Calculated properties

Compound & Symmetry & Case & Theory & Result & expt. \\
\hline
rhombohedral Bi2CaGeO6 & R3 & - & GW (G₀W₀@HSE06) & calculated smallest direct gap 4.514 eV; median energy of the optical transitions 7.642 eV & - \\
C4H4O2 & P-1 & at 4 GPa & rVV10 & calculated smallest direct gap 3.502 eV & - \\
Ca2Sb2O7 & P21 & - & HSE06 & calculated smallest direct gap 2.088 eV & - \\
monoclinic C29H23OP & Cc & under 2 GPa pressure & LDA & calculated smallest direct gap 3.319 eV & - \\
CdSiP2 chalcopyrite & - & - & PBEsol & calculated smallest direct gap 1.233 eV & smallest direct gap = 2.71 eV (300 K, reflectance spectra) \\
cubic Mg2Si & Fm-3m & +0.8% [111] uniaxial strain & r2SCAN & calculated smallest direct gap 2.449 eV & unstrained Mg2Si (antifluorite, Fm-3m): smallest direct gap = 2.27 eV (E0 transition at k = 0, tentative assignment, electroreflectance) \\
monoclinic Al2Na2As3 & P2_1/c & biaxially strained by +2.4% in the (010) plane, cell otherwise fixed & HISS & calculated smallest direct gap 2.178 eV & - \\
tetragonal AgRaSF & P4/nmm & -1.5% [001] uniaxial strain & mBJ & calculated smallest direct gap 2.484 eV & - \\
orthorhombic C6H11AuCl2S3 & P2_12_12_1 & +2% [001] uniaxial strain & LDA & calculated smallest direct gap 3.175 eV & - \\
Cs2H4AsPO8 & C2 & - & HSE06 & calculated smallest direct gap 6.336 eV & - \\
triclinic C48H20Cl4 & P-1 & under 2 GPa pressure & PBEsol+D3(BJ) & calculated smallest direct gap 2.039 eV & - \\
monoclinic Tl2LaAcTe3Se & C2/m & +1% (001) biaxial strain & HSE06 & calculated smallest direct gap 2.084 eV; hole mass (harmonic mean over directions) 0.291 m_e; energy relative to the unstrained cell 1.152 meV/atom; mean in-plane stress, positive in tension 0.480 GPa & - \\
monoclinic Na6Si2O7 & P2/c & biaxially strained by +2% in the (001) plane, cell otherwise fixed & PBEsol & calculated smallest direct gap 3.187 eV & - \\
orthorhombic Sn4AuK3 & Pmmn & under 2 GPa pressure & HSE06 & calculated smallest direct gap 0.830 eV & - \\
rhombohedral YMg2SbO6 & R3 & +3.6% [0001]/[1-100] shear strain & HSE06 & calculated smallest direct gap 5.539 eV; energy relative to the unstrained cell 4.143 meV/atom; shear stress 3.129 GPa & - \\
monoclinic Zn4Pb2SSe5 & Cm & - & HSE06 & calculated smallest direct gap 2.411 eV & - \\
rhombohedral COSe & R3m & at the lattice parameters of COS & rVV10 & calculated smallest direct gap 3.597 eV & - \\
hexagonal ZnSnS2 & P6_3mc & - & HSE06 & calculated smallest direct gap 1.927 eV; hole mass (harmonic mean over directions) 0.607 m_e & - \\
trigonal PtTlPO6 & P312 & at the lattice parameters of TlPtAsO6 & HSE06 & calculated smallest direct gap 1.826 eV & - \\
In2Al3As4Bi & I-4m2 & - & HSE06 & calculated smallest direct gap 0.905 eV & - \\
Sn2H4O2SSe & Pc & - & DSH & calculated smallest direct gap 4.369 eV & - \\
orthorhombic C6H2Br2N2O & P2_12_12_1 & under 2 GPa pressure & HSE06+D3(BJ) & calculated smallest direct gap 2.687 eV; hole mass (harmonic mean over directions) 5.053 m_e & - \\
WMoAs2Br2 & P3m1 & +2% biaxial strain in the (0001) plane & HSE06+D3(BJ) & calculated smallest direct gap 1.442 eV & - \\
CuAu-ordered CuInS2 & P-4m2 & -0.8% biaxial strain in the (001) plane & PBE0 & calculated smallest direct gap 1.293 eV; median energy of the optical transitions 6.047 eV & unstrained CuInS2 (chalcopyrite, I-42d): band gap = 1.53 eV \\
monoclinic HfCu2SSe2 & C2/m & under uniaxial strain of +2.4% in the [010] direction, other dimensions fixed & HSE06 & calculated smallest direct gap 1.815 eV; energy relative to the unstrained cell 3.263 meV/atom; uniaxial stress, positive in tension 2.542 GPa & - \\
rhombohedral TiZr2S3Se3 & R3 & +0.5% [11-20] uniaxial strain & r2SCAN+D3(BJ) & calculated smallest direct gap 0.947 eV & - \\
monoclinic PbZrSr2O6 & C2/m & - & HSE06 & calculated smallest direct gap 3.933 eV & - \\
monoclinic AlSiGe2C3N & Pm & - & HSE06 & calculated smallest direct gap 4.046 eV; hole mass (harmonic mean over directions) 0.536 m_e & - \\
triclinic C4H8N2O2Se & P-1 & under 3 GPa pressure & HISS & calculated smallest direct gap 3.636 eV; hole mass (harmonic mean over directions) 2.610 m_e & - \\
Y3GaO6 & Cmc21 & - & HSEsol & calculated smallest direct gap 5.479 eV & band gap = 5.49 eV (powder, UV-visible absorption) \\
CaO & - & -3.6% (110) biaxial strain & HLE17 & calculated smallest direct gap 4.718 eV & unstrained CaO (NaCl type, Fm-3m): smallest direct gap = 6.88 eV (single crystal, 2 K, direct gap at X point) \\
BaSn2O3 & C2/c & at 2 GPa & LDA & calculated smallest direct gap 1.544 eV & - \\